Sr24Hf3MoO32 (P4/mmm) by DFT-HSE06 => calculated E_g 2.10 eV
melilite-type MnBa₂Ge₂O₇ by DFT-HSE06 => calculated E_g 3.48 eV
GaFeMgO₄ (#74) by DFT-HSE06 => calculated E_g 3.64 eV
Li₂Ge₂O₅ (#37) by DFT-HSE06 => calculated E_g 5.33 eV
ZrSnO4 (Cmmm) by DD-r2SCANH with spin-orbit coupling => calculated E_g 4.95 eV
Bi3SbTe6 (R3m) by DFT-HSE06 => calculated E_g 0.92 eV
Gd₂SrO₄ (#62) by DFT-HSE06 => calculated E_g 5.10 eV
CaGa2I6 (P42/m) by r2SCAN+rVV10 => calculated E_g 2.82 eV
NbTaCu₆Te₈ (#115) by DD-r2SCANH with spin-orbit coupling => calculated E_g 1.55 eV
stillwellite-type LaGeBO₅ (#144) by DD-RSH-CAM with spin-orbit coupling => calculated E_g 7.93 eV
Ag2GeS3 (Cmc21) by DD-r2SCANH with spin-orbit coupling => calculated E_g 1.80 eV; vs experiment: band gap = 2.04 eV (powder, UV-vis diffuse reflectance)
NaAu2Zn3 (P6/mmm) by DFT-r2SCAN => calculated E_g 0.00 eV
ZnC6O8N2·2H2O (C2/c) by DFT-HSE06 => calculated E_g 3.08 eV
MgNa₂Br₄ (#55) by DFT-HSE06 => calculated E_g 5.17 eV
δ-GaSe, start: r²SCAN by GW (G0W0@r2SCAN) => calculated E_g 2.21 eV; vs experiment: GaSe (P63mc): band gap = 3.5 eV (film, 1 layer, 77 K, scanning tunnelling spectroscopy)
CdHgTe₂ (#160) by HSE06+D3 => calculated E_g 0.69 eV